WC gives ZrSiO4 (space group Cmmm) an atomic volume of 10 Å3/atom. As measured, ZrSiO4 (I41/amd) has a volume of 10.93 Å³/atom (diffraction). DFT (PBE) predicts that PdFeMn (space group I4mm) (lattice fixed to that of MnFeNi) has a density of electronic states g(E) within roughly 0.4 eV on either side of the Fermi level of 1.157 states/eV per atom and a largest local magnetic moment (spin contribution) of 1.375 μB. DFT-LDA gives Zr2GeSiO8 (space group P-4m2) (+3% equibiaxial strain in (100), other strain components zero) (remark: doubtful) a harmonic mean of the directional hole effective masses of 2.381 m_e. DFT (PBEsol) predicts that ZnCoO2 (space group Cm) (under biaxial strain of -2.25% in the (001) plane) has a longest O bond length in the first coordination shell of 1.974 Å and a lattice strain perpendicular to the (001) planes of 2.142 %. DFT (r2SCAN) gives AgMo (space group Cmmm) a density of electronic states g(E) within roughly 0.2 eV on either side of the Fermi level of 0.657 states/eV per atom and an average band velocity magnitude at E_F of 5.770 10⁵ m/s. SevenNet-0 (machine-learned potential) gives TiAl2PbO6 (space group R32) an atomic volume of 11 Å3/atom. DFT (PBE) predicts that ZrHf7C8 (space group C2/m) (at 5 GPa) has an atomic volume of 12 Å3/atom. DFT (PBE) predicts that Mn2CuAgAs2 (space group Pm) (uniaxial strain ε = -1.5% along [100]) has an atomic volume of 16 Å3/atom.